Within PBEsol, low cristobalite (silicon(IV) oxide) (+1.2% biaxial strain in the (001) plane) is found to have a lattice parameter a of 5.107 Å, a unit-cell parameter c of 7.072 Å, a crystallographic density D_x of 2.163 g/cm^3, an avg. NN distance r_NN of 1.619 Å, a shortest Si nearest-neighbour distance of 1.619 Å and a maximum first-shell bond length around silicon of 1.620 Å. As measured, unstrained SiO2 (P41212) has a = 4.978, c = 6.948 Å (single crystal, single-crystal X-ray diffraction). As measured, unstrained SiO2 (cristobalite, P41212) has a density of 2.26 g/cm³ (X-ray density, phase in fly ash sintered at 1200 C, X-ray diffraction). Ti3Pd4NiSi8 [Pm] (-0.5% uniaxial strain along [100]) was studied in PBE, where its maximum first-shell bond length around silicon equals 3.013 Å and its avg. transverse strain ε_T equals 0.200 %. BN (boron nitride) [F-43m, no. 216] (-2.4% biaxial strain in the (001) plane, other dimensions held) was studied in HSEsol, where its calculated smallest direct gap equals 10.60 eV. As measured, BN (hexagonal (layered), P63/mmc) has a smallest direct gap of 6.42 eV (film, 300 K, photocurrent excitation spectroscopy). ordered Ba₀.₅Ca₀.₅TiO₃ [Amm2, no. 38] (-1% biaxial strain in the (001) plane) was studied in PBE, where its atomic volume equals 12.4 Å^3/atom. SrPbZr₂S₆ [Pmm2, no. 25] was studied in PET-MAD-S 1.6 (machine-learned potential), where its lowest ω_opt(Γ) (< 0 if imaginary) equals 37.27 1/cm. Within PBEsol, GaN (gallium mononitride) is found to have an atomic volume of 11.4 Å^3/atom. Experiment gives it a volume of 11.52 Å³/atom (diffraction). Within PBE, NaNO2 [Imm2] is found to have an average electron effective mass of 3.09 m0. LiMgPt₄ [P-6, no. 174] was studied in PBEsol, where its atomic volume equals 14.7 Å^3/atom. Within r2SCAN, cubic calcium hafnium oxide is found to have an average electron effective mass of 0.51 m0. Nb₃Mo₂N₅ [C2/m, no. 12] was studied in PBE, where its average distance from the Mo site to its 6 nearest neighbors equals 2.183 Å. Within Stillinger-Weber (force field), Cd2ZnS2Se [I-4m2] (remark: without LO-TO splitting) is found to have a highest Γ-point phonon frequency of 433 1/cm. ordered Cd₀.₂₅Hg₀.₇₅Te [P-43m, no. 215] was studied in AM05, where its bulk modulus K equals 39 GPa. Within PBEsol, antifluorite Li2Te [Fm-3m] is found to have an atomic volume of 22.3 Å^3/atom. Experimentally, Li2Te (Fm-3m) has a volume of 22.93 Å³/atom (diffraction). Within HSEsol, Al2PCl2Br [P2/m] is found to have a calculated energy gap of 2.68 eV. Within PBEsol, ZnCuO₂ [P4mm, no. 99] (remark: doubtful) is found to have an average DOS within approximately ±0.2 eV of the Fermi level of 0.232 states/eV per atom. Within r2SCAN, HfVO₄ [P2₁, no. 4] is found to have a net magnetization of 0.17 μ_B/atom. Within PBEsol, SrPbZrNbO₆ [I-4, no. 82] is found to have an enthalpy of formation of -2.74 eV atom⁻¹. Within revTPSS, FeB [I41/amd] is found to have an enthalpy of formation of -0.43 eV atom⁻¹. In the lab, FeB (Pnma) shows a formation enthalpy of -73 kJ/mol (quoted from thermochemical reference data). TaTiRu₂Co₂ [Imm2, no. 44] was studied in PBEsol, where its atomic volume equals 13.5 Å^3/atom. PtCoB₂ [I-4m2, no. 119] was studied in CHGNet 0.3.0 (machine-learned potential), where its atomic volume equals 9.5 Å^3/atom. ordered Sn₁.₅Ge₀.₅SiN₄ [Pm, no. 6] (-3.6% biaxial strain in the (001) plane) was studied in PET-MAD-S 1.6 (machine-learned potential), where its ΔE vs. the undeformed cell equals 22.19 meV/atom and its average in-plane normal stress (+ tensile, − compressive) equals -7.832 GPa. Within PBE, a 2D sheet of ZrS₂ (zirconium disulphide) is found to have an electron affinity of 5.33 eV. PtPdNi₂ [C2/m, no. 12] (+2% uniaxial strain along [100], other dimensions held) was studied in PBEsol, where its avg. NN distance r_NN equals 2.612 Å, its shortest Pd nearest-neighbour distance equals 2.635 Å and its maximum first-shell bond length around palladium equals 2.667 Å. Within r²SCAN+D3(BJ)-ATM, vacancy-ordered double perovskite cesium hexaiodostannate(IV) (-0.5% biaxial strain in the (110) plane) is found to have an atomic volume of 44.2 Å^3/atom. In experiments on unstrained Cs2SnI6 (Fm-3m), the volume is 43.67 Å³/atom (293 K, diffraction).